Calculated properties

TiTaC [R3m] / RPBE / volume 13.9 Å³/atom
NbMn2 [P63/mmc] / DFT (PBE) / volume 13.2 Å³/atom
lithium tetrachloroaluminate [P-4m2, tetragonal] / PET-OMat-S+D3(BJ) (machine-learned potential) / volume 19.5 Å³/atom; vs experimental value: LiAlCl4 (P21/c): volume 24.63 Å³/atom (diffraction)
NaAlSi [P4/nmm, tetragonal], (110) plane strained biaxially by -0.5% / PET-OMat-S (machine-learned potential) / volume 20.9 Å³/atom; vs experimental value: unstrained NaAlSi (P4/nmm): volume 21.03 Å³/atom (diffraction)
IrGe [Pnma, orthorhombic], (001) plane strained biaxially by +0.5% / r2SCAN meta-GGA / volume 15.8 Å³/atom; vs experimental value: unstrained IrGe (Pnma): volume 15.37 Å³/atom (diffraction)
ZrRuSi [P-62m, hexagonal], (11-20) plane strained biaxially by +2% / PET-MAD-S 1.6 (machine-learned potential) / volume 16.3 Å³/atom; vs experimental value: unstrained ZrRuSi (P-62m): volume 15.78 Å³/atom (diffraction)
ZnSnPAs [I212121] / PET-MAD-S 1.6 (machine-learned potential) / volume 23.9 Å³/atom
mohite (dicopper tin trisulfide) / PBE+D3 / volume 20.2 Å³/atom; vs experimental value: volume 20.06 Å³/atom (293 K, diffraction)